We ran r2SCAN on orthorhombic MgSiN2 (Pna21) and found that its volume is 11 A^3/atom.
We ran r2SCAN+rVV10 on Si3Te2S (P-3m1) and found that its volume is 22 A^3/atom.
We ran r2SCAN on the (11-22) surface plane of hexagonal Mn2Co3Si (No. 194) and found that its surface energy is 2.2 J/m².
We ran r2SCAN on monoclinic ScTi2N2 (No. 12) and found that its net magnetization is 0.0 μB/atom.
When tetragonal Mn2Ga3 (No. 139) is calculated with r2SCAN, the net magnetization is 0.0 μB/atom.
When monoclinic Li2Cu2ZrSe4 (No. 12) is calculated with r2SCAN, the net magnetization is 0.0 μB/atom.
We ran a learned potential, at 300 K with vibrations, on a structure that the potential relaxed and DFT didn't on tetragonal CdZnSi2P4 (No. 82) and found that its MLIP atomic volume at room temperature with phonon contributions is 20.01 A^3/atom.
When PtAg2 (P-3m1) is calculated with r2SCAN, the net magnetization is 0.0 μB/atom.
We ran r2SCAN on the (100) surface plane of cubic Si3As4 (No. 215) and found that its VBM depth below vacuum is 5.1 eV.
When the (22-1) surface plane of monoclinic Mg3Te2Se (No. 9) is calculated with r2SCAN, the surface energy is 0.5 J/m².
When cubic Ti3Cu2O (No. 213) is calculated with r2SCAN, the heat of formation is -1.0 eV/atom.
Experiment gives Ca2SiO4 (P21/c) a bulk modulus of 103 GPa (powder). We ran r2SCAN on alpha-dicalcium silicate (No. 164) and found that its bulk modulus B is 92 GPa.
We ran r2SCAN on the (001) surface plane of orthorhombic La3NiZn3 (No. 44) (spin polarization neglected) and found that its surface energy is 0.6 J/m².
When tetragonal Cu3Ga3SiSe8 (No. 81) is calculated with r2SCAN, the density is 5.23 g/cm³, the energy relative to competing phases is 6 meV atom⁻¹ and the energy of cohesion is 3.57 eV/atom.
We ran HSE06 on NaPO3 (P-1) and found that its calculated bandgap energy is 7.2 eV.
When orthorhombic Pd4InSi (No. 62) is calculated with r2SCAN, the bulk modulus B is 149 GPa.
As measured, Na2IrO3 (C2/m) has a band gap of 0.34 eV (monoclinic layered honeycomb, single crystal, 130 K, angle-integrated photoemission with in-situ potassium deposition). We ran r2SCAN on honeycomb sodium iridate and found that its calculated bandgap energy is 0.0 eV.
We ran HSE06 on tetragonal BaSrS2 (No. 123) and found that its net magnetization is 0.0 μB/atom.
We ran r2SCAN's bands and phonons, by Fröhlich's formula on rhombohedral Rb2Ba(CO3)2 (No. 166) and found that its Fröhlich parameter max(α_e, α_h) with r²SCAN phonons is 10.4.
We ran HSE06 on pyrochlore cadmium pyroantimonate and found that its heat of formation is -1.4 eV/atom.
We ran r2SCAN on Mn6NiPdN2 (P4/mmm) and found that its heat of formation is -0.5 eV/atom.
When rhombohedral Li4BaSb2 (No. 166) is calculated with r2SCAN+rVV10, the heat of formation is -0.9 eV/atom.
We ran r2SCAN on orthorhombic Mn5FeIr6 (No. 65) and found that its site magnetic moment (max.) is 3.45 μB, its J_s is 0.00 T, its magnitude of the spin polarisation P at the Fermi energy is 0.00 % and its ferromagnetic stabilization energy relative to the lowest competing magnetic order is -147 meV per magnetic atom.
When cubic LiIr2Si (No. 225) is calculated with derived from r2SCAN and from the RPA on formation and cohesion (on r2SCAN's orbitals), the absolute deviation of the functional's formation energy E_f from the RPA value is 0.08 eV/atom.